Computed values

When tetragonal Mn2YSi2 (I4/mmm, no. 139) is calculated with r²SCAN (remark: without LO-TO splitting), the highest optical phonon frequency at Γ is 375 cm-1.
We ran r²SCAN on monoclinic Bi2Te4O11 (P21/c, no. 14) (remark: without LO-TO splitting) and found that its highest optical phonon frequency at Γ is 770 cm-1.
We ran r2SCAN+rVV10 on BaDy2S4 (Pnma) (remark: without LO-TO splitting) and found that its highest optical phonon frequency at Γ is 332 cm-1.
When CsCl-type GaIr (Pm-3m, no. 221) is calculated with r²SCAN (remark: without LO-TO splitting), the highest optical phonon frequency at Γ is 176 cm-1.
We ran r²SCAN on Y3InC (Pm-3m) (remark: without LO-TO splitting) and found that its highest optical phonon frequency at Γ is 336 cm-1.
When orthorhombic CdHg2Te2Se (Cmc21, no. 36) is calculated with r2SCAN+rVV10 (remark: without LO-TO splitting), the highest optical phonon frequency at Γ is 186 cm-1.
We ran r²SCAN on hexagonal AlZr6Te2 (P-62m, no. 189) (remark: without LO-TO splitting) and found that its highest optical phonon frequency at Γ is 419 cm-1.
When cubic MnCo3S4 (P-43m, no. 215) is calculated with r2SCAN+U (remark: without LO-TO splitting), the highest optical phonon frequency at Γ is 353 cm-1.
We ran r²SCAN on Mg2SnNb2O8 (C2/c) (remark: has imaginary modes; without LO-TO splitting) and found that its highest optical phonon frequency at Γ is 793 cm-1.
We ran r²SCAN on Mg2Al17 (R-3m) (remark: without LO-TO splitting) and found that its highest optical phonon frequency at Γ is 438 cm-1.
We ran r²SCAN on hexagonal PtYP (P-6m2, no. 187) (remark: without LO-TO splitting) and found that its highest optical phonon frequency at Γ is 318 cm-1.
We ran r2SCAN+rVV10 on orthorhombic TaCuK2Se4 (Fddd, no. 70) (remark: without LO-TO splitting) and found that its highest optical phonon frequency at Γ is 295 cm-1.
When orthorhombic ZnCdS2 (Pmn21, no. 31) is calculated with r²SCAN (remark: without LO-TO splitting), the highest optical phonon frequency at Γ is 322 cm-1.
We ran r²SCAN on monoclinic NbScCa2O6 (P21/c, no. 14) (remark: without LO-TO splitting) and found that its highest optical phonon frequency at Γ is 793 cm-1.
Measurements on BN (hexagonal, AA' stacking, P63/mmc) find a highest zone-centre phonon of 1367 cm⁻¹ (infrared spectroscopy). We ran r²SCAN on w-BN (P63mc, no. 186) (remark: without LO-TO splitting) and found that its highest optical phonon frequency at Γ is 1146 cm-1.
We ran r2SCAN+rVV10 on C4H14F2N2O10P2U2 (P-1) (remark: without LO-TO splitting) and found that its highest optical phonon frequency at Γ is 3292 cm-1.
When tetragonal SnBeAg2S4 (I-42m, no. 121) is calculated with r²SCAN (remark: without LO-TO splitting), the highest optical phonon frequency at Γ is 540 cm-1.
We ran r²SCAN on monoclinic MgCu2SiSe3S (Cm, no. 8) (remark: without LO-TO splitting) and found that its highest optical phonon frequency at Γ is 462 cm-1.
When monoclinic Al2BaP2 (P21/c, no. 14) is calculated with r²SCAN (remark: without LO-TO splitting), the highest optical phonon frequency at Γ is 414 cm-1.
When NiPtF6 (R-3) is calculated with PBEsol+U (remark: without LO-TO splitting), the highest optical phonon frequency at Γ is 610 cm-1.
We ran r2SCAN+U on Co2P3O10 (C2/c) (remark: has imaginary modes; without LO-TO splitting) and found that its highest optical phonon frequency at Γ is 1171 cm-1.
We ran r2SCAN+U on triclinic V2Y2O7 (P-1, no. 2) (remark: without LO-TO splitting) and found that its highest optical phonon frequency at Γ is 857 cm-1.
When cubic Bi5AgSe8 (F-43m, no. 216) is calculated with r2SCAN+rVV10 (remark: without LO-TO splitting), the highest optical phonon frequency at Γ is 191 cm-1.
When BaRuO3 (9-layer polytype, R-3m) is measured, the highest zone-centre phonon is 625 cm⁻¹ (single crystal, 300 K, Raman scattering). When 6H-BaRuO3 (P63/mmc) is calculated with r²SCAN (remark: without LO-TO splitting), the highest optical phonon frequency at Γ is 635 cm-1.